According to PBEsol+DMFT, FePt6Ni (space group P4/mmm, tetragonal) has a calculated band gap of 0.00 eV.
At the optB88-vdW level, CH3Cl (space group Cmc21, orthorhombic) (at 1.5 GPa) shows a calculated band gap of 5.39 eV.
At the QSGW level, chalcopyrite MgSiAs2 (space group I-42d) (+1.5% shear strain between [100] and [001]) shows a calculated band gap of 1.97 eV. In the lab, unstrained MgSiAs2 (I-42d) shows a band gap of 1.83 eV.
At the r²SCAN level, Ni6AlTe2 (space group I4mm) (+1.5% uniaxial strain along [001]) shows a calculated band gap of 0.00 eV.
At the M05-2X level, ordered Si0.5Sn0.5 (space group I-4, tetragonal) shows a calculated band gap of 2.63 eV.
At the HSE level, RbNa2Au3BiSb (space group R3m, rhombohedral) shows a calculated band gap of 0.70 eV.
According to GGA-PBEsol, Ba3Ti2O7 (space group Imm2, orthorhombic) (-3% biaxial strain in the (010) plane) has a calculated band gap of 1.99 eV.
According to HSE, Pb4SrTe5 (space group R-3m, rhombohedral) (-0.8% biaxial strain in the (0001) plane) has a calculated band gap of 1.47 eV.
At the GGA-PBEsol level, W3Mo2Ru3 (space group Pm, monoclinic) (at 5 GPa) shows a calculated band gap of 0.00 eV.
According to HSE06+D3, CO2 phase I has a calculated band gap of 8.57 eV.
According to WC, Pb4MnSe2Te3 (space group I4mm, tetragonal) (+2.4% biaxial strain in the (001) plane) (remark: not the ground state) has a calculated band gap of 0.37 eV.
According to HSE, VWSe3Te (space group C2/m, monoclinic) has a calculated band gap of 0.00 eV.